First-principles data

When 2H-WSSe (space group P6₃mc) is calculated with SCAN (remark: doubtful: it includes the strain energy of another functional's geometry), the energy relative to the P6̄m2 ordering is -5.485 meV atom⁻¹.
We ran PBE on HfZrO4 (space group P-4m2) (+3% uniaxial strain along [001]) (remark: doubtful) and found that its minimum optical phonon frequency ω_min at the Γ point (imaginary modes negative) is 37.55 cm⁻¹.
We ran PBEsol on manganese metal (space group Im3̄m) and found that its D(E) averaged from about 0.2 eV below to about 0.2 eV above E_F is 1.978 states/eV per atom, its Fermi velocity averaged over the Fermi surface is 2.849 10⁵ m/s, its electron spin polarization in an energy window around E_F is 40.38 %, its elastic tensor component C11 is 254.2 GPa, its elastic tensor component C12 is 237.0 GPa and its elastic tensor component C44 is 147.2 GPa.
When Ni₃Pt₃Fe₂ (space group P4mm) (biaxial ε_∥ = -2%, (001) plane) is calculated with PBEsol, the strain along the (001) plane normal is 2.529 %.
We ran PBE on BAlSb2 (space group P-4m2) and found that its calculated band gap is 0.0 eV.
When CeGd₃O₄ (space group Amm2) (P = 5 GPa) is calculated with PBE, the net magnetic moment μ is 3.0 μ_B/atom.
When Hf2ZrSiO8 (space group Cm) (at 10 GPa) is calculated with PBE, the lattice parameter a is 14.16 Å, the cell parameter along the b axis is 3.187 Å, the lattice parameter c is 6.144 Å, the mass per unit volume is 7.242 g cm⁻³, the mean nearest-neighbour (NN) spacing is 1.876 Å and the minimum first-shell distance around Si is 1.662 Å.
When rutile magnesium fluoride (space group P4₂/mnm) is calculated with MACE-MPA-0 (machine-learned potential), the mean atomic volume is 11 Å^3/atom. Experimentally, it has a volume of 10.73 Å³/atom (diffraction).
When Tl₃ClBr₂ (space group P6̄m2) (biaxial ε_∥ = +1.2%, (0001) plane) is calculated with PET-MAD-S 1.6 (machine-learned potential), the strain-induced change in total energy is 0.722 meV atom⁻¹ and the mean in-plane stress σ_∥ (positive = tensile) is 0.266 GPa.
When TbNiAs2 (space group P4/nmm) is calculated with PBE, the formation energy is -0.9 eV per atom.
We ran LDA on Fe3CoPtNi (space group P3m1) and found that its mean atomic volume is 11 Å^3/atom.
When Cd₃Nb₂P₄ (space group P4̄3m) (keeping the Nb₂Cd₃As₄ lattice) is calculated with PBEsol, the D(E) averaged from about 0.2 eV below to about 0.2 eV above E_F is 0.721 states/eV per atom.